DFT results

When Zr4WGe3 (space group I4/mcm, #140) is calculated with vdW-DF3-opt1, the cell volume per atom is 18.1 Å^3/atom.
We ran DFT (PBE) on Ho4Fe5Si3 (space group P4mm, #99) and found that its E_f is -0.46 eV/atom.
When copper germanium telluride (space group Immm, #71) is calculated with PET-MAD-S 1.6 (machine-learned potential), the modulus of rigidity (Hill average) is 28.63 GPa, the VRH Young's modulus is 75.20 GPa, the Poisson's ratio (Hill) is 0.314, the longitudinal wave velocity of the polycrystalline aggregate is 3.798 km s⁻¹, the transverse wave speed c_T in a polycrystalline solid is 1.980 km s⁻¹ and the Debye temperature from elastic wave velocities is 235.1 K.
We ran HSE06 hybrid DFT on Ba2WO5 (space group Pnma, #62) (+1.5% (001) biaxial strain, out-of-plane dimension fixed) and found that its computed direct band gap is 4.362 eV, its E(ε) − E(0) is 3.020 meV atom⁻¹ and its mean biaxial stress (tension positive) is 2.432 GPa. In the lab, unstrained Ba2WO5 (Pnma) shows a band gap of 3.9 eV (powder, UV-vis diffuse reflectance).
We ran DFT (PBEsol) on MoTa2Nb4 (space group C2/m, #12) (at a pressure of 6 GPa) and found that its DOS within ~0.2 eV of E_F is 1.091 states/eV per atom.
We ran BEEF-vdW on AgAlZrTe4 (space group I-4) (remark: doubtful) and found that its hole effective mass m_h* harmonically averaged over directions is 1.042 mₑ.
When Sr2CuF8 (space group C2/m, #12) is calculated with SevenNet-0 (machine-learned potential), the E_f is -2.61 eV/atom.
When AsOF (space group Cc, #9) ((100) biaxial strain, ε = +1%) is calculated with rVV10, the hole effective mass m_h* harmonically averaged over directions is 1.481 mₑ, the E(ε) − E(0) is 0.483 meV atom⁻¹ and the mean biaxial stress (tension positive) is 0.459 GPa.
We ran HSE06+D3(BJ) on TaTi2Se6 (space group C2/m, #12) (remark: doubtful: it includes the strain energy of another functional's geometry) and found that its E_f is -1.12 eV/atom.
We ran r2SCAN+D3(BJ) on ZrSnSe2Te2 (space group P2/m, #10) (remark: without LO-TO splitting) and found that its top zone-centre optical mode is 231 cm-1.
We ran MACE-MPA-0 (machine-learned potential) on Ta2Pt2SiGe (space group Pm, #6) and found that its cell volume per atom is 16.2 Å^3/atom.
When Si2Te5 (space group C2/m) is calculated with LAK, the DOS within ~0.2 eV of E_F is 0.214 states/eV per atom.